First-principles data

ZrSnS<sub>4</sub> (P3m1, no. 156)
functional: r2SCAN+rVV10
calculated widest gap near the Fermi level: 1.334 eV
calculated gap between filled and empty levels: 1.334 eV

ZnSnO3 (R32), neutral Zn vacancy, 40-atom cell
functional: DFT (PBE)
calculated widest gap near the Fermi level: 1.268 eV
calculated gap between filled and empty levels: 0.000 eV
experiment: undoped ZnSnO3 (R-3): band gap = 3.7 eV (powder, optical absorption)

InGaO<sub>3</sub> (Cm, no. 8), neutral vacant gallium site (Va<sub>Ga</sub>) (4-fold site), supercell size: 30 atoms
functional: r2SCAN+rVV10
calculated widest gap near the Fermi level: 1.192 eV
calculated gap between filled and empty levels: 0.243 eV
experiment: undoped InGaO3 (β-Ga2O3 type, C2/m): band gap = 3.3 eV (approximate)

alpha-cesium chloride (Pm-3m, no. 221)
functional: DFT-LDA
calculated widest gap near the Fermi level: 5.166 eV
calculated gap between filled and empty levels: 5.166 eV
experiment: band gap = 8.4 eV (approximate, exciton absorption not clearly separated, optical absorption)

GaAlN2 (P3m1), neutral Ga interstitial, 36-atom cell
functional: DFT (PBE)
calculated widest gap near the Fermi level: 1.764 eV
calculated gap between filled and empty levels: 0.000 eV

B2Si13Sn15 (Cm), close pair
functional: DFT (PBE)
calculated widest gap near the Fermi level: 0.328 eV
calculated gap between filled and empty levels: 0.000 eV

chalcopyrite copper gallium diselenide, at a (001) biaxial strain of +0.75%
functional: revPBE
calculated widest gap near the Fermi level: 0.369 eV
calculated gap between filled and empty levels: 0.369 eV
experiment: unstrained CuGaSe2 (chalcopyrite, I-42d): band gap = 1.63 eV (298 K, one of two listed values)

MgCdZn6O8 (Cm), N substituting for O (site 2 of 6), 1 in 16
functional: DFT (PBEsol)
calculated widest gap near the Fermi level: 0.554 eV
calculated gap between filled and empty levels: 0.000 eV

Mg<sub>5</sub>ZnO<sub>6</sub> (C2/m, no. 12), phosphorus-for-oxygen substitution (P<sub>O</sub>) (next to 4 Mg and 2 Zn), on 1 of 12 sublattice sites
functional: DFT (PBEsol)
calculated widest gap near the Fermi level: 1.690 eV
calculated gap between filled and empty levels: 0.000 eV

W<sub>2</sub>MoS<sub>4</sub>Se<sub>2</sub>, 2D form
functional: GFN1-xTB (tight binding)
calculated widest gap near the Fermi level: 1.816 eV
calculated gap between filled and empty levels: 1.816 eV

silica (Fddd, no. 70)
functional: DFT (PBE)
calculated widest gap near the Fermi level: 5.755 eV
calculated gap between filled and empty levels: 5.755 eV
experiment: SiO2 (phase not stated): band gap = 9.0 eV (300 K)

MgScGaO<sub>4</sub> (Imma, no. 74), neutral vacant magnesium site (Va<sub>Mg</sub>), supercell size: 28 atoms
functional: HSEsol
calculated widest gap near the Fermi level: 2.498 eV
calculated gap between filled and empty levels: 1.417 eV
net spin moment of the cell: 2 μB
largest spin moment on one atom: 0.439 μB